Computed values

Within PET-OMAD-S (machine-learned potential), pyrochlore Zr₂La₂O₇ is found to have a volume of 14.5 Å³/atom. Experimentally, it has a volume of 14.35 Å³/atom (diffraction).

tetragonal SnHgSeTe (P4/mmm) was studied in vdW-DF3-opt2, where its density of states within about 0.2 eV of the Fermi level equals 0.385 states/eV per atom and its mean Fermi velocity equals 6.587 10⁵ m/s.

tetragonal GaCo₂Ir₂Cr₂Si (P4̄m2) was studied in GGA-PBEsol, where its density of states within about 0.2 eV of the Fermi level equals 0.559 states/eV per atom, its spin polarisation near the Fermi level equals 98.07 %, its largest spin moment on one atom equals 2.381 μB, its orbital moment of the most magnetic element equals 0.038 μB, its shear modulus (Hill average) equals 75.91 GPa and its Young's modulus (Hill average) equals 206.6 GPa.

FeRhCu2 (P4/mmm) was studied in GGA-PBEsol, where its volume equals 12.1 Å³/atom.

Al₂ZnO₄ spinel (Fd3̄m) was studied in HSE06, where its mean electron effective mass equals 0.37 m_e.

tetragonal Al₃CoPtRu (P4mm) (+3% biaxial strain in the (001) plane) was studied in GGA-PBEsol, where its density of states within about 0.2 eV of the Fermi level equals 0.342 states/eV per atom, its spin polarisation near the Fermi level equals 1.09 %, its largest spin moment on one atom equals 0.381 μB, its energy relative to the unstrained cell equals 24.18 meV/atom and its mean in-plane stress, positive in tension equals 9.892 GPa.

Within N12, monoclinic TlKO (C2/m) is found to have a hole mass (harmonic mean over directions) of 1.724 m_e.

FeBr3 (R-3) (at 1 GPa) was studied in LAK, where its net magnetic moment equals 0.00 μB/atom.